formula & symmetry & system & method & result & lab value \\
\hline
In2Al2As3Sb & Fmm2 & on the lattice of In2Ga2As3Sb & HSE06 & calculated smallest direct gap 1.160 eV & - \\
Pt & No. 166 & - & EAM (force field) & volume 15.2 Å³/atom & Pt (Fm-3m): volume 15.09 Å³/atom (diffraction) \\
RuCoNiCu2Al5 & No. 38 & - & rMS-RPBEl & net magnetic moment 0.04 μB/atom & - \\
C8H8I4 & No. 14 & uniaxial strain ε = +1% along [010] & r2SCAN+D3(BJ) & mean electron effective mass 1.77 m_e & - \\
HoIn2O4Cl & No. 123 & with the lattice vectors of HoBi2O4Cl & HSE06 & largest spin moment on one atom 3.962 μB & - \\
Hf4TiAl3 & No. 69 & - & optB88-vdW & density of states within about 0.2 eV of the Fermi level 1.011 states/eV per atom & - \\
Zr4Si2CN & P-3m1 & - & HSE06 & elastic constant C33 315.6 GPa; elastic constant C44 136.4 GPa; Poisson's ratio (Hill average) 0.244; longitudinal speed of sound in a polycrystal 7.272 km/s; transverse speed of sound in a polycrystal 4.231 km/s; elastic Debye temperature 559.1 K & - \\
VWMoSe6 & No. 156 & - & r2SCAN+rVV10 & elastic constant C44 13.58 GPa; largest spin moment on one atom 1.083 μB; Poisson's ratio (Hill average) 0.230 & - \\
BaAgCl6 & R-3m & - & r2SCAN & volume 26.1 Å³/atom & - \\
Fe6IrAl & No. 166 & - & PBEsol & spin polarisation near the Fermi level -22.81 %; shear modulus (Hill average) 82.78 GPa; Young's modulus (Hill average) 218.4 GPa; elastic constant C11 361.0 GPa; elastic constant C12 143.4 GPa; elastic constant C13 101.4 GPa & - \\
Nb2RuAg3 & No. 194 & - & HISS & lowest optical phonon at the zone centre (negative if imaginary) -96.04 cm⁻¹ & - \\
CsRbCa2Bi2 & No. 99 & - & QSGW & calculated band gap 2.08 eV & - \\